r2SCAN gives MnCo in P4/mmm a volume of 12 Å³ per atom. r²SCAN+rVV10 gives Hg2GaBi in I-42d a volume of 25 Å³ per atom. r2SCAN gives BaZnAl4Si2 in P4/mmm a volume of 21 Å³ per atom. r²SCAN+rVV10 predicts that Ac6Si2O3N6 in P-1 has a volume of 17 Å³ per atom. r2SCAN predicts that BaAgZrSbO6 in P4/nmm has a volume of 14 Å³ per atom. r2SCAN gives Bi3Ge3O11 in Pn-3 a volume of 11 Å³ per atom. r2SCAN predicts that Cu3Sn in Pm-3m has a volume of 14 Å³ per atom. In experiments on Cu3Sn (Cmcm), the volume is 14.29 Å³/atom (293 K, diffraction). r2SCAN predicts that SrCa(CO3)2 in R-3 has a volume of 13 Å³ per atom. As measured, SrCa(CO3)2 (Pmc21) has a volume of 12.24 Å³/atom (diffraction). r²SCAN+rVV10 predicts that Cs2GeSe3 in P21/c has a volume of 38 Å³ per atom. r2SCAN gives Zn2Be3Si5N10 in I-4 a volume of 9 Å³ per atom. LDA gives Zr2Os3Ga in P63/mmc a volume of 16 Å³ per atom. r²SCAN+rVV10 gives CsCuUTeS2 in Cmcm a volume of 31 Å³ per atom. r2SCAN gives MoOsBe in Ima2 a volume of 12 Å³ per atom. r2SCAN predicts that HfNb3Re2B4 in Amm2 has a volume of 12 Å³ per atom. r2SCAN gives NaCaZnSiC6 in P3m1 a volume of 14 Å³ per atom. r²SCAN+U gives Rb2LiVO4 in F-43m a volume of 17 Å³ per atom. In experiments on Rb2LiVO4 (Cmc21), the volume is 17.05 Å³/atom (diffraction). r²SCAN+rVV10 gives In2Ga7Te9 in C2/m a volume of 35 Å³ per atom. r2SCAN predicts that CoTe3 in P21/c has a volume of 25 Å³ per atom. HSE06+D3 predicts that RuMo17S36 in Amm2 has a volume of 17 Å³ per atom. r2SCAN predicts that GdMg3N3 in P63/mmc has a volume of 13 Å³ per atom. r²SCAN+rVV10 predicts that Cs6Li5AlAs2Te2Se2 in Ibam has a volume of 30 Å³ per atom. r2SCAN predicts that Cu2SnSeS2 in Cmc21 has a volume of 21 Å³ per atom. r2SCAN gives Ni2Si in P-62m a volume of 11 Å³ per atom. Experiment gives Ni2Si (P63/mmc) a volume of 10.51 Å³/atom (diffraction). r2SCAN predicts that BeGaVO4 in Pnma has a volume of 9 Å³ per atom. r2SCAN gives Pd7Sc2Nb12Mo8Se8S32 in R3m a volume of 19 Å³ per atom. r2SCAN gives SrPoO3 in R-3 a volume of 17 Å³ per atom. r2SCAN gives TiInB in P-3m1 a volume of 15 Å³ per atom. r²SCAN+rVV10 gives alpha-GaO(OH) in Pnma a volume of 8 Å³ per atom. In the lab, it shows a volume of 8.21 Å³/atom (303 K, diffraction). r²SCAN+rVV10 predicts that La3GaO6 in R-3 (nonmagnetic calculation) has a volume of 16 Å³ per atom. r²SCAN+rVV10 predicts that LiYMgSe3 in C2/m has a volume of 22 Å³ per atom. r²SCAN+rVV10 predicts that Pd33Se4 in P4/mmm has a volume of 15 Å³ per atom. r²SCAN+rVV10 predicts that In4AsP3 in P-43m has a volume of 26 Å³ per atom.